r2SCAN meta-GGA gives Ir2O2F3 (space group Imm2, No. 44) a computed Eg of 0.00 eV.
r2SCAN+rVV10 predicts that Nb2MoTe4 (space group P-1) has a computed Eg of 0.00 eV.
r2SCAN meta-GGA predicts that VMoC (space group P21212) has a computed Eg of 0.00 eV. Measurements on VMoC (hexagonal) find a band gap of 0 eV (a metal, no gap).
r2SCAN+rVV10 predicts that Cu2CoSe3 (space group Cm, No. 8) has a computed Eg of 0.00 eV.
DD-RSH-CAM predicts that Ca2SiO4 (space group P4/mmm, No. 123) has a computed Eg of 7.10 eV.
HSE06 hybrid DFT gives Li12AgTi5Si6O29 (space group Cm) a computed Eg of 2.22 eV.
r2SCAN meta-GGA gives ZnAl2B2ON4 (space group C2/m, No. 12) a computed Eg of 2.55 eV.
HSE06 hybrid DFT gives MgAl2S4 (space group Fd-3m, No. 227) a computed Eg of 3.49 eV. In experiments on MgAl2S4 (Pnma), the band gap is 4.14 eV (single crystal, 300 K, optical energy gap).
HSE06 hybrid DFT gives CuGaAlPN4 (space group I-4, No. 82) a computed Eg of 2.84 eV.
HSE06 hybrid DFT predicts that GaNbO4 (space group I41/a) has a computed Eg of 4.14 eV.
r2SCAN meta-GGA gives Na2MgPb (space group P63/mmc, No. 194) a computed Eg of 0.00 eV. As measured, it has a band gap of 0 eV (metallic, no gap).
r2SCAN+U+rVV10 predicts that Ti2As2O7 (space group C2/c, No. 15) (no spin) has a computed Eg of 2.95 eV.
r2SCAN+rVV10 predicts that TaNbGe2As6 (space group P-1) has a computed Eg of 0.00 eV.
r2SCAN meta-GGA gives Ti8C4N3 (space group C2/m, No. 12) a computed Eg of 0.00 eV.
r2SCAN+U gives Li8Mn3Si4O15 (space group Cm, No. 8) a computed Eg of 1.60 eV.
HSE06 hybrid DFT gives Cs3TlI4 (space group R-3m, No. 166) a computed Eg of 3.78 eV.